Calculated properties

Formula, Space group, Case, Method, Remark, Result, experimental value
TiNbSr2O6, "P4/mmm, No. 123", at 2 GPa, DFT (PBEsol), -, cell parameter a 3.950 angstrom; c-axis lattice parameter 7.887 angstrom; density 5.561 g/cm3; average distance from each atom to its closest neighbor 2.116 angstrom, -
TiCrN2, "P4/mmm, No. 123", +1.2% uniaxial strain along [001], DFT (PBEsol), -, cell parameter a 2.935 angstrom; c-axis lattice parameter 4.181 angstrom; density 5.896 g/cm3; average distance from each atom to its closest neighbor 2.075 angstrom; shortest center-to-vertex distance in the Ti coordination polyhedron 2.075 angstrom; distance from titanium to the furthest atom in its first coordination sphere 2.091 angstrom, -
V2Sc2GeSi, "P4mm, No. 99", +2% uniaxial strain along [100], DFT (PBE), -, magnetic moment per atom 0.13 μB/atom, -
Mg2ZrGeO6, R3, -, DFT-LDA, doubtful: it includes the strain energy of another functional's geometry, ΔHf -2.93 eV atom⁻¹, -
MoWSe2Te2, "P-6m2, No. 187", -2% uniaxial strain along [11-20], HSE06@PBE, -, calculated band gap 0.89 eV, -
SiGe2C, "P3m1, No. 156", -, rev-vdW-DF2, -, V/N 16.6 Å³/atom, -
Nowotny–Juza ZnLiAs, -, -, SevenNet-l3i5 (machine-learned potential), -, "speed of sound (longitudinal, polycrystalline) 4.526 km/s; transverse elastic wave velocity in the polycrystal 2.588 km/s; elastic-constant Debye temperature TD 327.8 K", -
SnZnPAs, "I212121, No. 24", +0.75% uniaxial strain along [001], DFT (PBEsol), -, distance from arsenic to the furthest atom in its first coordination sphere 2.604 angstrom; average transverse strain -0.251 %, -
InAlPSb, R3m, on the lattice of InAlAsSb, DFT (PBE), -, calculated band gap 0.00 eV, -
Ge3Sn3N8, "Pm, No. 6", -, PBE0@PBE, -, calculated band gap 2.68 eV, -
NiCoFe2, "Pmmm, No. 47", +2% biaxial strain in the (001) plane, PET-OMat-S (machine-learned potential), -, V/N 11.2 Å³/atom, -
Ag2PbGeTe4, Ama2, "-2.4% biaxial strain in the (001) plane, other dimensions held", HSE06@PBE, -, calculated band gap 0.85 eV, -
NbBiLi2O6, "R3, No. 146", -, DFT (PBE), -, ΔHf -1.86 eV atom⁻¹, -
Cd5ZnTe6, "P31m, No. 157", -, WC, -, ΔHf -0.25 eV atom⁻¹, -
In2Sc2YN5, "R3m, No. 160", "+2.4% biaxial strain in the (0001) plane, other dimensions held", DFT-LDA, -, mh* (harmonic average over directions) 0.563 m_0; average in-plane stress (tensile positive) 10.80 GPa, -
vacancy-ordered double perovskite SnCs2Cl6, -, -, DFT (PBEsol), -, density 3.581 g/cm3; average distance from each atom to its closest neighbor 2.720 angstrom; cell parameter a 10.35 angstrom; first-shell ⟨d⟩ at the Cl site 2.451 angstrom, a = 10.37 Å (K2PtCl6 type (J1_1))
FeCoNi2, F-43m, -, MACE-MPA-0 (machine-learned potential), -, lowest q = 0 optical phonon frequency ν_opt (minus sign if imaginary) 179.9 1/cm, -
MgCdZn2O4, Pmm2, -1% biaxial strain in the (100) plane, DFT-LDA, -, strain energy 1.658 meV per atom; average in-plane stress (tensile positive) -2.021 GPa, -
Ag2Ba2PSb, "P-6m2, No. 187", -, DFT (PBEsol), -, isotropic shear modulus μ (Hill approximation) 29.19 GPa; Young's modulus (Voigt–Reuss–Hill average) 73.43 GPa; elastic modulus C11 108.1 GPa; elastic modulus C12 42.99 GPa; elastic modulus C13 28.74 GPa; elastic modulus C33 61.26 GPa, -
Ti2Zr, "P6/mmm, No. 191", +1.5% biaxial strain in the (0001) plane, SevenNet-0 (machine-learned potential), without LO-TO splitting, maximum zone-center phonon frequency (no LO-TO splitting) 132 1/cm, -
AsAlNSb, "P3m1, No. 156", -, DFT (PBE), -, V/N 21.2 Å³/atom, -
L10 NiFe, -, -2% uniaxial strain along [110], DFT (r2SCAN), -, D(E) averaged from about 0.2 eV below to about 0.2 eV above EF 0.588 states/eV per atom; ⟨vF⟩ 5.305 10⁵ m/s; spin polarisation of the electronic states near the Fermi level -54.67 %; largest local magnetic moment (spin contribution) 2.939 μ_B; strain energy 0.916 meV per atom; applied uniaxial stress (σ > 0 for tension) -1.670 GPa, "unstrained Fe0.5Ni0.5 (alloy, Fm-3m): ordered moment 2.6 μB (for Fe, neutron diffraction and magnetometry)"
ZrSi4C5, R3m, -, LAK, doubtful: it includes the strain energy of another functional's geometry, ΔHf -0.15 eV atom⁻¹, -
Cu2SSe, P3m1, -3% biaxial strain in the (100) plane, DFT (PBEsol), -, D(E) averaged from about 0.4 eV below to about 0.4 eV above EF 0.335 states/eV per atom; strain energy 9.222 meV per atom; average in-plane stress (tensile positive) -2.803 GPa, -
WTaCN, Pm, -, SevenNet-0 (machine-learned potential), -, V/N 11.0 Å³/atom, -
BC8 Ge, -, -, DFT-LDA, -, V/N 20.7 Å³/atom, "Ge (Fd-3m): volume 22.64 Å³/atom (298 K, diffraction)"
Ga3In3P5As, "P3m1, No. 156", +3% shear strain between [1-100] and [0001], DFT (PBE), doubtful: the gap is so narrow that the bands may be crossed or inverted, calculated band gap 0.08 eV, -
CdZnO2, "P4/mmm, No. 123", -, DFT (PBE), doubtful, D(E) averaged from about 0.2 eV below to about 0.2 eV above EF 0.040 states/eV per atom, -
SnTiTe4, "P-3m1, No. 164", -, DFT (PBEsol), -, calculated band gap 0.00 eV, -
Ge7Si, "P3m1, No. 156", -, DFT (PBE), doubtful: the gap is so narrow that the bands may be crossed or inverted, calculated smallest direct gap 0.046 eV, -
wurtzite AlAs, "P63mc, No. 186", -1.5% biaxial strain in the (0001) plane, GFN1-xTB (tight binding), -, strain energy 4.357 meV per atom; average in-plane stress (tensile positive) -2.203 GPa, -
AlGa2As2Sb, "Imm2, No. 44", +2.25% uniaxial strain along [100], PET-MAD-S 1.6 (machine-learned potential), -, strain energy 3.765 meV per atom; applied uniaxial stress (σ > 0 for tension) 2.135 GPa, -